Computed values

| Formula | Symmetry | Case | Theory | Remark | Average volume per atom [Å3/atom] | experimental value |
|---|---|---|---|---|---|---|
| Sr2AgSn | P21/m | - | WC | - | 32.1 | - |
| AlBNP | C2/m, No. 12 | under an applied pressure of 5 GPa | r2SCAN+rVV10 | - | 12.2 | - |
| Bi2SnSe2Te2 | Imm2, No. 44 | - | PET-MAD-S 1.6 (machine-learned potential) | - | 32.9 | - |
| Fe2CoNi5 intermetallic | Pmmm, No. 47 | -2.4% strain applied along the [001] axis | DFT-PBEsol | - | 10.5 | - |
| MgCd2HgS4 (magnesium cadmium mercury sulfide) | I-42m, No. 121 | - | DFT (LDA) | - | 23.7 | - |
| Au4Ga3Bi3 intermetallic | P3m1, No. 156 | - | DFT-HSE06 | - | 23.5 | - |
| ZrNi2Sb (zirconium nickel antimonide) | Fm-3m, No. 225 | - | DFT (LDA) | - | 14.8 | - |
| VCoNi2Si8 (vanadium cobalt nickel silicide) | R-3m, No. 166 | under an applied pressure of 6 GPa | PET-OMat-S (machine-learned potential) | - | 13.1 | - |
| MoO3 | Cmcm | -1% uniaxial strain along [100] | r2SCAN+rVV10 | - | 12.1 | unstrained MoO3 (Pnma): volume 12.69 Å³/atom (diffraction) |
| Pb3SnTe4 (lead tin telluride) | C2/m, No. 12 | biaxially strained by -1% in the (001) plane | DFT-PBEsol | - | 32.4 | - |
| Sr3WO6 | C2/m | - | DFT-r2SCAN | - | 15.0 | - |
| Ga8TeSe4S3 | P3m1 | - | SevenNet-0+D3(BJ) (machine-learned potential) | - | 24.0 | - |
| tin | Cmcm, No. 63 | biaxially strained by -1.5% in the (001) plane | DFT-r2SCAN | - | 37.4 | unstrained Sn (I41/amd): volume 27.06 Å³/atom (298 K, diffraction) |
| CrV2WN4 | P-6m2 | - | PET-OMat-S (machine-learned potential) | - | 9.0 | - |
| CuPbF6 (copper lead fluoride) | P-3, No. 147 | - | SevenNet-0 (machine-learned potential) | doubtful: it relaxed to a cell whose proportions differ from the given one's by over 8% | 15.9 | - |
| BaMgIn3 intermetallic | I-4m2, No. 119 | -1.5% strain applied along the [100] axis | DFT-PBEsol | - | 28.1 | - |